Q: What does PET-OMAD-S (machine-learned potential) give for trigonal Cd3MgS2Se2 (P3m1, #156)?
A: The elastic constant C44 is 11.47 GPa, the Poisson's ratio (Hill average) is 0.381, the longitudinal speed of sound in a polycrystal is 3.911 km/s, the transverse speed of sound in a polycrystal is 1.715 km/s and the elastic Debye temperature is 194.8 K.

Task: estimate the DFT (PBE) result for anti-NiAs-type NNb.
Answer: volume 11 Å³ per atom
As measured, it has a volume of 10.55 Å³/atom (diffraction).

Task: estimate the WC result for goethite (FeHO2) (Pnma, #62) (+3% isotropic strain within the (010) plane).
Answer: largest spin moment on one atom 3.637 μB
Measurements on unstrained FeHO2 (Pnma) find an ordered moment of 4.45 μB (powder, for Fe, neutron diffraction).

Q: What does WC give for WO3 (Pm-3m)?
A: The lowest optical phonon at the zone centre (negative if imaginary) is -242.6 cm⁻¹.

Q: What does PET-MAD-S 1.6 (machine-learned potential) give for trigonal Al3As2Sb (P3m1, #156) (-1.5% uniaxial strain parallel to [0001])?
A: The volume is 25 Å³ per atom.

Task: estimate the MACE-MPA-0 (machine-learned potential) result for tetragonal Co2GeLaSi (I4mm, #107) (remark: without LO-TO splitting).
Answer: highest zone-center phonon frequency 336 cm⁻¹

Task: estimate the r2SCAN meta-GGA result for beta-MoSi2 (+3% isotropic strain within the (0001) plane).
Answer: volume 14 Å³ per atom
As measured, unstrained MoSi2 (I4/mmm) has a volume of 13.42 Å³/atom (diffraction).

Task: estimate the GW (G0W0 from PBE) result for orthorhombic HfO4Zr (Cmmm, #65).
Answer: calculated smallest direct gap 5.321 eV